2H-tungsten telluride (space group P6₃/mmc), -1% uniaxial strain along [0001]; rev-vdW-DF2; volume 25 Å³ per atom
NaLi₂MoF₆ (space group R3̄), +3% uniaxial strain along [0001]; LC-ωPBE; volume 12 Å³ per atom
Ti₃Al₅ (space group Cmmm); SevenNet-0 (machine-learned potential); volume 16 Å³ per atom
wurtzite zinc(II) oxide, +1.6% biaxial strain in the (11-20) plane; PET-OMAD-S (machine-learned potential); volume 12 Å³ per atom [lab value: unstrained ZnO (P63mc): volume 11.90 Å³/atom (293 K, diffraction)]